First-principles data

1. Au2BaO2 (I41/amd): r²SCAN bulk modulus 70 GPa
2. WYB4 (Pbam), gap: HSE06, wavelength: 285, thickness: 500: r²SCAN with independent particles and HSE06's gap, where absorption reaches 1 per μm (remark: by direct transitions alone, 0.17 eV above the indirect gap) photon energy at which absorption reaches 1 per μm 0.58 eV
3. TiSn3O5 (R3): r²SCAN+rVV10 shear modulus 19 GPa, Young's modulus 49 GPa
4. La2CoMnO6 (P21/c): r²SCAN+U electrons' distance to the next band at their edge 1.39 eV, holes' least distance to the next band, among the states near their edge 0.00 eV, hole mass in the lightest direction 0.89 mₑ, hole mass in the heaviest direction 1.52 mₑ, distance from the holes' edge to the other spin's 0.10 eV, holes' distance to the next band at their edge 0.01 eV
5. CuKO2 (Pmmm): HSE volume 14 Å³/atom; vs expt.: CuKO2 (Cmcm): volume = 17.33 Å³/atom (diffraction)
6. Ca2Sn3O8 (C2/m): r²SCAN density 5.74 g/cm³, energy above competing phases 74 meV/atom, cohesive energy 5.10 eV/atom
7. CaB3C3 (R32): r²SCAN formation energy -0.2 eV/atom
8. Sc4O3N (Pm-3m): r²SCAN density 4.55 g/cm³, energy above competing phases 46 meV/atom, cohesive energy 6.62 eV/atom, states at Fermi level 0.33 per eV per atom
9. TiSc5N6 (C2/m): r²SCAN volume 11 Å³/atom
10. MnCo7 (Im-3m), (321) surface: r²SCAN surface energy 2.6 J/m2
11. InSI (Pbca): HSE formation energy -0.7 eV/atom
12. W3Gd2O12 (P213): HSE06, on the structure from r²SCAN electronic permittivity 2.50
13. Ti3MgLa2Ba2O12 (R-3), (11-20) facet: r²SCAN surface energy 1.2 J/m2
14. MnNi3O6 (P-1): r²SCANh calculated least direct gap 1.82 eV, density 5.96 g/cm³, energy above competing phases 24 meV/atom
15. ScAgSe2 (I41/amd): r²SCAN net magnetic moment 0.0 μB/atom
16. Mo4Tl2O13 (R3): r²SCAN+U shear modulus 24 GPa, Young's modulus 56 GPa
17. La6Ni6P17 (I-43m), (211) surface, no spin: r²SCAN surface energy 1.2 J/m2
18. TaHoF8 (Cccm): r²SCAN formation energy -3.9 eV/atom
19. beta1-ZnNi: PBEsol, at 300 K with vibrations volume at 300 K with vibrations by PBEsol 11.62 Å³ per atom; vs expt.: volume = 12.19 Å³/atom (diffraction)
20. Bi2S3 (C2/m): DD-r²SCANH with spin-orbit coupling excess of the least direct gap over the band gap by DD-r2SCANH 0.05 eV
21. MoMn2Ge (I4/mmm): HSE calculated band gap 0.0 eV
22. Sn2Ti5H8 (I4/mmm): r²SCAN volume 10 Å³/atom
23. Th3P4 (I-43d): HSE calculated band gap 0.7 eV; vs expt.: band gap = 0.44 eV (experimental value quoted from Schoenes et al.)
24. Zr4Ba4RbN8F (I4/mmm): HSE calculated band gap 2.1 eV